Ga2Al2SbP3 (space group P3m1); PBE+D3(BJ); volume: 22 Å³ per atom
monoclinic ordered Hf0.25Zr0.5Ti0.25Si (space group No. 6), Nb incorporated on the Zr sublattice (site 1 of 2), doped with 25% niobium; PBE; lattice constant a: 5.206 Å; lattice constant b: 3.748 Å; lattice constant c: 6.819 Å; mean distance from the doped site to its 7 nearest neighbours: 2.688 Å; change in volume per atom: -1.894 %
monoclinic Al1 N3 Sc2 (space group No. 10), neutral antisite Al on the Sc sublattice (site 2 of 3), 24-atom host supercell; PBE; mean outward shift of the defect site's first shell of neighbours: -0.067 Å; largest shift of a host atom: 0.082 Å
epsilon-tantalum mononitride (space group No. 189); PBE; energy of formation: -1.2 eV per atom [lab value: TaN (phase not stated): formation enthalpy -1.26 eV/atom (298 K)]
orthorhombic ordered Mg0.5Zn0.5Te(110) surface (space group No. 26), thickness t = 11.6 Å; PBE; electron affinity: 3.6 eV
trigonal platinum dibismuthide(10-10) surface (space group No. 157), thickness t = 11.6 Å; r2SCAN+SOC; density of states within about 0.2 eV of the Fermi level: 0.440 states/eV per atom
Mg3Zn2O5 (space group I4/mmm); rigid-ion Morse (force field); volume: 9 Å³ per atom
monoclinic Ga1 Lu1 O3 (space group No. 8); PBEsol; lattice constant a: 12.39 Å; lattice constant b: 3.166 Å; lattice constant c: 6.595 Å
Sc3InN4 (space group R-3m); LDA (remark: doubtful: it includes the strain energy of another functional's geometry); energy of formation: -1.9 eV per atom
rhombohedral Br1 Cl1 Ni1 (space group No. 160); PBE+D3(BJ); volume: 21 Å³ per atom
orthorhombic Mo1 Nb1 Si8 Ti4 W2 (space group No. 38); PET-OMAD-S (machine-learned potential); energy of formation: -0.4 eV per atom
rhombohedral dititanium carbide(11-20) surface (space group No. 166), thickness t = 4.6 Å; PBE; work function: 3.3 eV
monoclinic In3 S1 Se2 (space group No. 8), isolated sheet, number of layers: 1; PBE+D3(BJ); energy of formation: -0.4 eV per atom
tetragonal Cu1 Mn2 Ni1 Sb2 (space group No. 115); PBE; density of states within about 0.4 eV of the Fermi level: 0.367 states/eV per atom; spin polarisation near the Fermi level: -0.78 %; largest spin moment on one atom: 3.756 μB
tetragonal Al3 Ni1 Pt1 Rh1 (space group No. 99); MACE-MPA-0 (machine-learned potential); volume: 13 Å³ per atom
rhombohedral ordered In0.5Ga0.5S (space group No. 160); PBE+D3(BJ); lattice constant a: 3.729 Å; lattice constant c: 23.58 Å
CuO (space group P42/mmc), (101) surface, 10.1 Å film; PBE+D3(BJ) (remark: doubtful: it includes the strain energy of another functional's geometry); surface energy: 1.0 J/m²
trigonal ordered In0.25Al0.75P (space group No. 156); PET-OMAD-S (machine-learned potential); energy of formation: -0.5 eV per atom
trigonal C1 Ge2 Si4 Sn1 (space group No. 156); r2SCAN (remark: doubtful: the cell and its end members may not have kept one structure); energy of mixing from Si4Ge3Sn and Si4C3Sn in the P3m1 structure: 147.3 meV/atom
monoclinic Bi2 In1 S2 Sb1 Te4 (space group No. 6); SevenNet-l3i5+D3(BJ) (machine-learned potential); energy of formation: -0.3 eV per atom
orthorhombic boron nitride (space group No. 42), isolated sheet, 3-layer; HSE03; calculated band gap: 4.9 eV [lab value: BN (hexagonal monolayer, P63/mmc): optical gap 6.1 eV (monolayer, film, 10 K, deep-UV reflectance)]
MnS2 (space group P-1), sheet, 2 layers; r2SCAN+rVV10 (remark: doubtful); ionization potential: 5.9 eV
orthorhombic ordered Sn0.25Si0.25Ge0.5 (space group No. 31); LDA; density of states within about 0.4 eV of the Fermi level: 0.058 states/eV per atom
tetragonal yttrium oxytelluride (space group No. 139), neutral O vacancy, 25-atom host supercell; r2SCAN; mean outward shift of the defect site's first shell of neighbours: 0.029 Å; largest shift of a host atom: 0.036 Å